Calculated properties

Calculations on TaSi$_2$C$_3$ (P3m1) with r2SCAN+SOC yield a N(E) within ~0.2 eV of E$_F$ of 0.314 states/eV per atom.
With PBE+D3(BJ), we obtain for the bismuth vanadium sulfide BiVS$_4$ (P$\bar{6}$m2) (+1.2% uniaxial strain along [1-100]) a N(E) within ~0.2 eV of E$_F$ of 0.725 states/eV per atom, an electron spin polarization in an energy window around E$_F$ of -19.49 %, a maximum local spin moment of 0.781 μB, an E$_{strain}$ of 0.721 meV per atom and a uniaxial stress (+ tensile, − compressive) of 0.978 GPa.
With PBEsol, we obtain for HfSi (Cmmm) a N(E) within ~0.2 eV of E$_F$ of 0.475 states/eV per atom.
Calculations on the tantalum germanide TaGe$_2$ (I4/mmm) (at 9 GPa) with r2SCAN yield a N(E) within ~0.2 eV of E$_F$ of 0.432 states/eV per atom.
With r2SCAN, we obtain for the strontium ruthenium niobium oxide Sr$_2$RuNbO$_6$ (P4/mmm) a N(E) within ~0.2 eV of E$_F$ of 0.192 states/eV per atom, an electron spin polarization in an energy window around E$_F$ of -77.93 % and a maximum local spin moment of 0.925 μB.
Calculations on an ultrathin sheet of SnZrS$_2$Se$_2$ (-0.5% biaxial strain in its plane) with PBE (remark: doubtful) yield a N(E) within ~0.2 eV of E$_F$ of 0.129 states/eV per atom.
With LDA, we obtain for the lithium titanium sulfide LiTi$_3$S$_6$ (P$\bar{3}$m1) a N(E) within ~0.2 eV of E$_F$ of 0.363 states/eV per atom.
With LDA, we obtain for MnCdAsCl (P$\bar{6}$m2) (remark: doubtful) a N(E) within ~0.2 eV of E$_F$ of 0.111 states/eV per atom and an electron spin polarization in an energy window around E$_F$ of -12.17 %.
With PBEsol, we obtain for Co3Pt2Ni3 (P-4m2) (+1% biaxial strain in the (001) plane) a N(E) within ~0.2 eV of E$_F$ of 1.247 states/eV per atom, an electron spin polarization in an energy window around E$_F$ of -65.17 %, a maximum local spin moment of 1.782 μB, an E$_{strain}$ of 2.000 meV per atom and an average in-plane stress (tensile positive) of 2.912 GPa.
With PBE, we obtain for AuAgSn$_8$ intermetallic (C222) a N(E) within ~0.2 eV of E$_F$ of 0.481 states/eV per atom.
With r2SCAN, we obtain for Mo$_2$P$_3$F$_3$ (Cmmm) (at 6 GPa) a N(E) within ~0.2 eV of E$_F$ of 0.373 states/eV per atom.
With LDA, we obtain for an ultrathin sheet of SnTiSSe$_3$ (+2% uniaxial strain along a shortest lattice vector) a N(E) within ~0.2 eV of E$_F$ of 0.231 states/eV per atom, an E$_{strain}$ of 2.879 meV per atom and a uniaxial membrane stress (negative in compression) of 1.139 N/m.
Calculations on CuAl$_3$ intermetallic (Pm$\bar{3}$m) with LDA yield a N(E) within ~0.2 eV of E$_F$ of 0.340 states/eV per atom, an average electron speed at the Fermi level of 12.46 10⁵ m/s, a Hill-averaged shear modulus G$_H$ of 39.31 GPa, a Young's modulus E in the Hill approximation of 105.0 GPa, a relative energy vs. the C2/m polymorph of 19.42 meV per atom and a VRH Poisson's ratio of 0.335.
Calculations on fcc Ti with PBEsol yield a N(E) within ~0.2 eV of E$_F$ of 1.650 states/eV per atom, an average electron speed at the Fermi level of 3.548 10⁵ m/s, a Hill-averaged shear modulus G$_H$ of 35.25 GPa, a Young's modulus E in the Hill approximation of 96.07 GPa, a single-crystal elastic constant C11 of 135.1 GPa and a single-crystal elastic constant C12 of 107.2 GPa. When Ti (hcp, P63/mmc) is measured, the Young's modulus is 116 GPa (293 K). When Ti (hexagonal, P63/mmc) is measured, the shear modulus is 44 GPa.
With rev-vdW-DF2, we obtain for bcc Na a N(E) within ~0.2 eV of E$_F$ of 0.448 states/eV per atom and an average electron speed at the Fermi level of 10.98 10⁵ m/s.
Calculations on Li (Fm-3m) with PBEsol+SOC yield a N(E) within ~0.2 eV of E$_F$ of 0.497 states/eV per atom, an average electron speed at the Fermi level of 7.929 10⁵ m/s, a Hill-averaged shear modulus G$_H$ of 5.70 GPa, a Young's modulus E in the Hill approximation of 15.05 GPa, a single-crystal elastic constant C11 of 16.33 GPa and a single-crystal elastic constant C12 of 12.72 GPa. Experiment gives Li (Im-3m) a Young's modulus of 10.7 GPa (298 K, Hill average of elastic constants measured by nanoindentation). Experiment gives Li (β (bcc, A2), Im-3m) a shear modulus of 4.2 GPa.
With r2SCAN, we obtain for the molybdenum iron boride MoFe$_2$B$_4$ (Immm) a N(E) within ~0.2 eV of E$_F$ of 0.406 states/eV per atom, an electron spin polarization in an energy window around E$_F$ of -44.67 % and a maximum local spin moment of 1.186 μB.
Calculations on NbWS3Se (P3m1) (+1% uniaxial strain along [11-20]) with PBE yield a N(E) within ~0.2 eV of E$_F$ of 0.445 states/eV per atom.
With LDA, we obtain for PtAgIn$_4$ intermetallic (P4/mmm) a N(E) within ~0.2 eV of E$_F$ of 0.393 states/eV per atom.
With r2SCAN, we obtain for Ti3WIrCu5 (Amm2) (at 8 GPa) a N(E) within ~0.2 eV of E$_F$ of 0.609 states/eV per atom.
With PBEsol, we obtain for TaNiAl$_2$ intermetallic (I4/mmm) (at 1.5 GPa) a N(E) within ~0.2 eV of E$_F$ of 0.801 states/eV per atom and an average electron speed at the Fermi level of 2.709 10⁵ m/s.
Calculations on tetragonal WSi$_2$ (-2.25% uniaxial strain along [100]) with rSCAN yield a N(E) within ~0.2 eV of E$_F$ of 0.078 states/eV per atom, an E$_{strain}$ of 8.949 meV per atom and a uniaxial stress (+ tensile, − compressive) of -9.738 GPa.
Calculations on the indium germanide InGe (I$\bar{4}$m2) (on the lattice of PbGe) with PBEsol yield a N(E) within ~0.2 eV of E$_F$ of 0.576 states/eV per atom and an average electron speed at the Fermi level of 9.325 10⁵ m/s.
With AM05, we obtain for WNi2Al (Fm-3m) (at 12 GPa) a N(E) within ~0.2 eV of E$_F$ of 0.618 states/eV per atom.